We ran r2SCAN meta-GGA on CdFeF4 (I4_1/amd, tetragonal) and found that its largest atomic moment is 3.58 μB, its magnetisation is 0.00 T and its lead of parallel spins over the best other order is -8 meV per magnetic atom.
Measurements on Ba2MnS3 (orthorhombic Pnma) find an ordered moment of 3.38 μB (single crystal, for Mn, 4 K, single-crystal neutron diffraction). We ran r2SCAN meta-GGA on Ba2MnS3 (C222_1, orthorhombic) and found that its largest atomic moment is 4.00 μB, its magnetisation is 0.00 T and its lead of parallel spins over the best other order is -109 meV per magnetic atom.
When Be2MnI6 (Ibam, orthorhombic) is calculated with r²SCAN+U+rVV10 (remark: the magnetic order is undecided), the largest atomic moment is 4.50 μB, the magnetisation is 0.00 T and the lead of parallel spins over the best other order is 0.0 meV per magnetic atom.
We ran r2SCAN meta-GGA on La2NiOsO6 (P2_1/c, monoclinic) and found that its largest atomic moment is 1.58 μB, its magnetisation is 0.00 T and its lead of parallel spins over the best other order is -45.2 meV per magnetic atom.
When MgMnTe2 (Pnnm, orthorhombic) is calculated with r²SCAN+rVV10, the largest atomic moment is 4.43 μB, the magnetisation is 0.00 T and the lead of parallel spins over the best other order is -54 meV per magnetic atom.
We ran r²SCAN+U on Mn2TiO5 (Cmcm) and found that its largest atomic moment is 3.34 μB, its magnetisation is 0.00 T and its lead of parallel spins over the best other order is -7 meV per magnetic atom.
When K2CoFeO4 (I-4, tetragonal) is calculated with r²SCAN+U, the largest atomic moment is 3.65 μB, the magnetisation is 0.10 T and the lead of parallel spins over the best other order is -312 meV per magnetic atom.
When EuICl (P4/nmm, tetragonal) is calculated with r²SCAN+rVV10, the largest atomic moment is 6.89 μB, the magnetisation is 0.90 T and the lead of parallel spins over the best other order is 1 meV per magnetic atom.